HSE06@PBE gives a sheet of BiSbTe3 (space group P21/m) (2 layers) a calculated E_gap of 0.71 eV. HSE06@PBE predicts that the (110) face of anatase-type ZrO2 (d_slab = 5.6 Å) has a calculated minimum direct band gap of 5.820 eV. As measured, bulk ZrO2 (monoclinic, P21/c) has a smallest direct gap of 5.3 eV (electron energy loss spectroscopy). PBEsol+U gives the (100) face of rutile (TiO2) (d_slab = 9.2 Å) (remark: doubtful: it includes the strain energy of another functional's geometry) a surface energy of 0.94 J/m^2. Experiment gives TiO2 (rutile, P42/mnm) a mean surface energy of 2.2 J/m² (surface enthalpy). PET-OMat-S+D3(BJ) (machine-learned potential) predicts that the (11-20) face of GaAl2N3 (space group #156) (d_slab = 9.4 Å) has a surface energy of 2.53 J/m^2. DFT (PBEsol) gives the (110) face of W2Mo (space group #67) (d_slab = 5.1 Å) a calculated E_gap of 0.00 eV. HSEsol predicts that NaScZn4N4 (space group #10) has a calculated largest eigenvalue gap in the neighborhood of the Fermi level of 2.054 eV and a calculated E_gap (HOMO-LUMO) of 2.054 eV. DFT (PBE) gives the (110) face of Ti2CrN3 (space group #139) (d_slab = 8.4 Å) a calculated E_gap of 0.00 eV. DFT (PBE) gives the (11-20) face of RuIr (space group #166) (d_slab = 8.1 Å) a WF of 4.57 eV. PET-OMat-S (machine-learned potential) gives HfMn3Fe3Si5Ge (space group P1) (remark: not the ground state) a shear modulus (VRH average) of 103.9 GPa, a Young's modulus E in the Hill approximation of 256.6 GPa, a maximum phonon frequency at Γ (simulation cell) of 444.7 cm⁻¹, a mixing energy relative to HfMn3Fe3Ge6 and HfMn3Fe3Si6 in the P2 structure of 7.909 meV/atom, a Poisson's ratio ν_H in the Hill approximation of 0.235 and a polycrystalline longitudinal elastic wave velocity v_l of 6.431 km s⁻¹. DFT (PBEsol) gives the neutral hydrogen interstitial in CdMgSSe (space group #160) (28 atoms/cell) a maximum change in position of a host atom of 0.410 angstrom. DFT (PBE) gives La4InSnGe4 (space group #83) an a of 7.740 angstrom and a unit cell dimension c of 4.459 angstrom. DFT (PBE) gives Al substituting for Zn (site 2 of 8) in Zn8S7Se (space group Pm) (12.5% Al) an a of 6.735 angstrom, a cell parameter along the b axis of 3.948 angstrom, a unit cell dimension c of 12.63 angstrom, an average distance from the dopant site to its 4 nearest neighbors of 2.327 angstrom and a relative change in mean atomic volume of 2.189 %. DFT (PBEsol) predicts that the (100) face of FeTeSe (space group #31) (d_slab = 7.5 Å) (remark: doubtful) has a WF of 4.89 eV. DFT (PBE) predicts that CsTiBr3 (space group #194) has a formation energy from the elements of -1.50 eV per atom. GFN1-xTB (tight binding) gives CSi7 (space group Amm2) a density of states within about 0.4 eV of the Fermi energy of 0.173 states/eV per atom. DFT (PBEsol) gives a neutral aluminum-site vacancy in AlVC2 (space group #186) (32 atoms/cell) (remark: doubtful: the moment doesn't fit the electron count, so bands are partly filled on this k-mesh) a total spin magnetic moment of the cell of 1.999 μB and a maximum site-projected spin moment of 0.194 μB. DFT (PBEsol) predicts that In3As2Sb (space group #156) has an average volume per atom of 30.4 Å3/atom. DFT (PBE) gives aluminum substituting for silicon in GeSiN2O (space group #8) (25% Al doping) a total spin magnetic moment of the cell of 0.990 μB and a maximum site-projected spin moment of 0.270 μB. DFT-LDA gives Al2TaNbO8 (space group #8) (remark: doubtful: it includes the strain energy of another functional's geometry) a mixing energy relative to AlTaO4 and AlNbO4 in the Cmc21 structure of 0.600 meV/atom. hybrid DFT (HSE06) predicts that a 2D sheet of orthorhombic GeS (1 monolayer) has an IP of 5.46 eV. As measured, GeS (orthorhombic (GeS-type, Pnma)) has an ionisation energy of 5.7 eV (photoemission). LAK predicts that BaSrH3NSe6 (space group #190) (remark: doubtful: it includes the strain energy of another functional's geometry) has a formation energy from the elements of -0.58 eV per atom. DFT-LDA gives the (110) face of chalcopyrite AgGaS2 (space group #122) (d_slab = 4.0 Å) an E_vac − E_CBM of 4.05 eV. DFT (r2SCAN) predicts that the (100) face of Co2NiSi6 (space group #139) (d_slab = 7.6 Å) has a WF of 5.09 eV. DFT (r2SCAN) predicts that the (001) face of face-centered cubic Ti (d_slab = 6.1 Å) has a WF of 3.94 eV. When Ti (P63/mmc) is measured, the work function is 4.1 eV (photoelectric). DFT (PBE) gives the (10-10) face of ZrN (space group #194) (d_slab = 11.0 Å) a density of states within about 0.2 eV of the Fermi energy of 0.368 states/eV per atom. DFT (PBE) predicts that LiSbTiSnO6 (space group #146) has an average volume per atom of 12.2 Å3/atom. PET-OMat-S (machine-learned potential) predicts that Al2NP (space group #156) has a bulk modulus B of 113 GPa. r2SCAN+rVV10 predicts that a neutral Al vacancy (site 1 of 2) in InGa3Al2P6 (space group R3) (24-atom cell) (remark: doubtful) has a calculated largest eigenvalue gap in the neighborhood of the Fermi level of 1.282 eV. WC predicts that Co2CuAu3In6 (space group #10) has a density of states within about 0.4 eV of the Fermi energy of 0.512 states/eV per atom, a DOS spin polarization near E_F of -22.80 % and a maximum site-projected spin moment of 0.852 μB. DFT (PBE) predicts that trigonal Cs3Sb2Br9 (space group P-3m1) has a calculated E_gap of 2.00 eV. In experiments on it, the optical gap is 2.31 eV (layered vacancy-ordered perovskite, powder, UV-vis reflectance). DFT (PBE) predicts that YIn3N4 (space group Cmmm) has a formation energy from the elements of -0.17 eV per atom. PET-OMat-S (machine-learned potential) predicts that In2Ga3P2As3 (space group Imm2) has a formation energy from the elements of -0.29 eV per atom.